Simulation summary

crystal	space group	system	observed	theory	volume [Å³ per atom]
scandium lead carbide Sc3PbC	Pm-3m	-	-	DFT-PBE	19.0
Cu-Sn compound CuSn4	Ccce	-	-	vdW-DF	27.2
GaAlO3	R-3c	-	-	PW91	9.5
BAlNSb	Pmm2	under an applied pressure of 12 GPa	-	PET-MAD-S 1.6 (machine-learned potential)	13.1
MgCdSTe	P3m1	(0001) biaxial strain, ε = +3%	-	DFT-PBE	30.7
ordered Ta0.5Nb0.5P	Imm2	-	-	DFT-PBE	15.9
thulium zirconium antimonide TmZrSb	I4/mmm	uniaxial strain ε = +2.4% along [110]	-	DFT-PBEsol	25.2
FeAs2	Pnnm	-	volume = 15.23 Å³/atom (diffraction)	LAK	15.6
Hg2Zn3SeTe4	Imm2	-	-	Stillinger-Weber (force field)	29.2
TlGaSeTe	Fmmm	-1.6% uniaxial strain along [100]	-	DFT-PBEsol	27.3
Tb-Fe-Pb compound Tb5Fe6Pb18	F-43m	-	-	DFT-PBE	25.3
GePb5C5Sn	Cm	(001) biaxial strain, ε = +1%	-	PET-OMAD-S (machine-learned potential)	20.0
RuRhCo2	P3m1	-0.75% biaxial strain in the (0001) plane	-	DFT-PBEsol	12.0
SnPtS3Se	P3m1	+0.8% biaxial strain in the (0001) plane	-	optB88-vdW	22.5
YSc4InN6	Cm	-	-	PET-OMat-S (machine-learned potential)	12.3
ordered GaP0.875As0.125	R3	(0001) biaxial strain, ε = +2%	-	SevenNet-l3i5 (machine-learned potential)	19.9